Calculated properties

When 2H-WSe2 (P63/mmc) is calculated with PET-OMat-S+D3(BJ) (machine-learned potential), the frequency of the lowest Γ-point optical mode (negative values denote imaginary frequencies) is 22.13 cm-1.

When TaLa2KO6 (P4mm) is calculated with MACE-MPA-0 (machine-learned potential), the formation enthalpy is -3.1 eV/atom.

We ran DFT-PBE on SbNbS4 (P-6m2) (remark: doubtful: it includes the strain energy of another functional's geometry) and found that its formation enthalpy is -0.4 eV/atom.

We ran SevenNet-0 (machine-learned potential) on Nd2ZnO4 (I4/mmm) and found that its volume is 14 Å³/atom.

We ran PBE+U on GaCoLiF6 (P321) and found that its magnetic moment is 0.3 μB per atom.

When CuCaP (P63/mmc) (+3% uniaxial strain along [0001]) is calculated with PET-OMAD-S (machine-learned potential), the volume is 18 Å³/atom.

We ran MACE-MPA-0 (machine-learned potential) on ScInO3 (P63/mmc) (+0.75% biaxial strain in the (0001) plane) and found that its volume is 13 Å³/atom.

When S (P3221) is calculated with SevenNet-0 (machine-learned potential) (remark: doubtful: it relaxed to a cell whose proportions differ from the given one's by over 8%; without LO-TO splitting), the highest optical phonon frequency at Γ is 442 cm-1. When S (Fddd) is measured, the highest zone-centre phonon is 477 cm⁻¹ (the highest of the modes with A_g symmetry, below 20 K, by vibrational spectroscopy).